Calculated properties

PBEsol predicts that Pt₂Ti (Cmmm) (remark: without LO-TO splitting) has a highest optical phonon frequency at Γ of 279 cm⁻¹. EAM (force field) predicts that Ta2Ag (P-3m1) (remark: doubtful: it relaxed to a cell whose proportions differ from the given one's by over 8%; without LO-TO splitting) has a highest optical phonon frequency at Γ of 162 cm⁻¹. LDA predicts that YRbTe₂ (R3̄m) (remark: without LO-TO splitting) has a highest optical phonon frequency at Γ of 182 cm⁻¹. PBEsol gives KO3Br (R3m) (+2.4% biaxial strain in the (0001) plane) (remark: without LO-TO splitting) a highest optical phonon frequency at Γ of 769 cm⁻¹. LDA gives rocksalt lead monoselenide (Fm3̄m) (remark: without LO-TO splitting) a highest optical phonon frequency at Γ of 41 cm⁻¹. As measured, PbSe (Fm-3m) has a zone-centre TO phonon of 44 cm⁻¹ (300 K). PBEsol gives white tin (elemental tin) (+1.6% isotropic strain within the (001) plane) (remark: without LO-TO splitting) a highest optical phonon frequency at Γ of 122 cm⁻¹. In the lab, unstrained Sn (beta-Sn, body-centred tetragonal, I41/amd) shows a highest zone-centre phonon of 125.1 cm⁻¹ (300 K, Raman scattering). PET-MAD-S 1.6 (machine-learned potential) predicts that sphalerite zinc monoselenide (+2.4% isotropic strain within the (001) plane) (remark: without LO-TO splitting) has a highest optical phonon frequency at Γ of 202 cm⁻¹. In the lab, unstrained ZnSe (zinc blende, F-43m) shows a highest zone-centre phonon of 205 cm⁻¹ (powder, 300 K, Raman scattering). PBEsol predicts that SbIn (Pm3̄m) (constrained to the RhIn lattice) (remark: without LO-TO splitting) has a highest optical phonon frequency at Γ of 235 cm⁻¹. In experiments on unstrained SbIn (F-43m), the highest zone-centre phonon is 184.8 cm⁻¹. r2SCAN gives rock-salt HfN (Fm-3m) (+3% uniaxial strain along [001]) (remark: without LO-TO splitting) a highest optical phonon frequency at Γ of 504 cm⁻¹. r2SCAN gives RhCu (P3̄m1) (constrained to the RuRh lattice) (remark: without LO-TO splitting) a highest optical phonon frequency at Γ of 220 cm⁻¹. PBEsol gives B₂NAs (P4̄m2) (+3% axial strain in the [110] direction) (remark: without LO-TO splitting) a highest optical phonon frequency at Γ of 819 cm⁻¹. PBEsol gives B2NP (I-42d) (remark: without LO-TO splitting) a highest optical phonon frequency at Γ of 924 cm⁻¹. PBEsol gives sodium azide (R3̄m) (3 GPa) (remark: without LO-TO splitting) a highest optical phonon frequency at Γ of 2293 cm⁻¹. PBEsol predicts that rocksalt magnesium monosulfide (remark: without LO-TO splitting) has a highest optical phonon frequency at Γ of 244 cm⁻¹. In the lab, it shows a highest zone-centre phonon of 240 cm⁻¹ (infrared spectroscopy). PBEsol gives potassium hydride (Fm3̄m) (remark: without LO-TO splitting) a highest optical phonon frequency at Γ of 481 cm⁻¹. PBEsol gives cubic spinel zinc aluminum sulfide (remark: without LO-TO splitting) a highest optical phonon frequency at Γ of 444 cm⁻¹. PBE+D3(BJ) gives Pb₃La (Pm3̄m) (remark: without LO-TO splitting) a highest optical phonon frequency at Γ of 120 cm⁻¹. LDA predicts that B3 aluminum monophosphide (remark: without LO-TO splitting) has a highest optical phonon frequency at Γ of 439 cm⁻¹. As measured, it has a zone-centre TO phonon of 13.2 THz. PBEsol predicts that half-Heusler lithium zinc arsenide (-2% isotropic strain within the (001) plane) (remark: without LO-TO splitting) has a highest optical phonon frequency at Γ of 352 cm⁻¹. PBEsol predicts that B2 cobalt monoaluminide (remark: without LO-TO splitting) has a highest optical phonon frequency at Γ of 342 cm⁻¹. PBEsol gives antifluorite Rb2S (Fm-3m) (remark: without LO-TO splitting) a highest optical phonon frequency at Γ of 147 cm⁻¹. PBE+D4 gives B₂AsSb (P4̄m2) (remark: without LO-TO splitting) a highest optical phonon frequency at Γ of 682 cm⁻¹. PBEsol gives wurtzite mercury(II) sulfide (P6₃mc) (remark: without LO-TO splitting) a highest optical phonon frequency at Γ of 284 cm⁻¹. When HgS (P3121) is measured, the highest zone-centre phonon is 342 cm⁻¹ (Raman and infrared spectroscopy). PET-OMat-S+D3(BJ) (machine-learned potential) gives AlGa₂P₂As (Cm) (remark: without LO-TO splitting) a highest optical phonon frequency at Γ of 438 cm⁻¹.